{"compound": "barium aluminum hydride BaAlH5", "space_group": "Pna21, #33", "method": "r²SCAN+rVV10", "ΔE_f [eV/atom]": -0.5}
{"compound": "3R-ZrCl2", "space_group": "R3m, #160", "method": "rev-vdW-DF2", "ΔE_f [eV/atom]": -1.9, "measured": "ZrCl2 (phase not stated): formation enthalpy = -502 kJ/mol (298.15 K)"}
{"compound": "Mg6Pd intermetallic", "space_group": "I4/mmm, #139", "method": "DFT (r2SCAN)", "ΔE_f [eV/atom]": -0.2, "measured": "Mg6Pd (F-43m): formation enthalpy = -192 kJ/mol (powder, 298 K, solution calorimetry in liquid tin)"}
{"compound": "Ca3GeN3", "space_group": "R-3, #148", "method": "hybrid DFT (HSE06)", "ΔE_f [eV/atom]": -0.8}
{"compound": "aluminum protactinium molybdenum oxide AlPaMoO7", "space_group": "R3m, #160", "method": "DFT (r2SCAN)", "ΔE_f [eV/atom]": -2.9}
{"compound": "InSbCl6", "space_group": "R3, #146", "method": "r²SCAN+rVV10", "ΔE_f [eV/atom]": -1.2}
{"compound": "RbIn8", "space_group": "I4/mmm", "method": "r²SCAN+rVV10", "ΔE_f [eV/atom]": -0.1}
{"compound": "In4Sn intermetallic", "space_group": "R-3m, #166", "method": "r²SCAN+rVV10", "ΔE_f [eV/atom]": 0.0}
{"compound": "BaMgO4", "space_group": "I41/amd, #141", "method": "DFT (r2SCAN)", "ΔE_f [eV/atom]": -1.6}
{"compound": "Li2HF", "space_group": "Pmc21, #26", "method": "DFT (r2SCAN)", "ΔE_f [eV/atom]": -1.8}
{"compound": "ordered ZrNI0.5Br0.5", "space_group": "Pmm2, #25", "method": "r²SCAN+D4", "ΔE_f [eV/atom]": -1.8}
{"compound": "potassium zinc antimonide K2ZnSb4", "space_group": "I-42d, #122", "method": "DFT-PBE", "ΔE_f [eV/atom]": -0.3}